Computed values

Formula & Space group & Case & Theory & Calculated minimum direct band gap [eV] & expt. \\
\hline
Sc$_2$InGaO$_6$ & P-6m2 & - & WC & 2.555 & - \\
wurtzite LiF & - & - & HSE06@PBE & 9.870 & LiF (Fm-3m): band gap = 13.7 eV (single crystal, optical absorption) \\
MgZnSe$_2$ & R3m & - & GGA-PBE & 1.616 & - \\
Y$_3$GaN$_4$ & P3m1 & - & GGA-PBEsol & 1.237 & - \\
Ga$_2$PSb & P-4m2 & P-4m2 configuration, 17% heteroatomic pairs & HSE06@PBE & 0.750 & - \\
ZnGaAlO$_4$ & Imma & - & HSE & 5.188 & - \\
K$_2$TaNbO$_6$ & P4/mmm & - & PBE0@PBE & 4.585 & - \\
CdZn5O6 & P3m1 & +1% biaxial strain in the (0001) plane, other dimensions held & HSE06@PBE & 1.715 & - \\
Ba$_2$SnTiO$_6$ & Amm2 & +1.5% uniaxial strain parallel to [001] & HSE06+D3(BJ) & 4.310 & - \\
Na$_3$H$_6$TaO$_7$ & R3 & - & GGA-PBE & 4.691 & - \\
Pt$_3$ZnO$_6$ & Cmmm & +0.5% uniaxial strain parallel to [100] & revTPSS & 0.409 & - \\
cinnabar HgTe & - & - & GW (G0W0@PBE) & 1.253 & HgTe (F-43m): band gap = 0 eV (a semimetal, at an unstated temperature) \\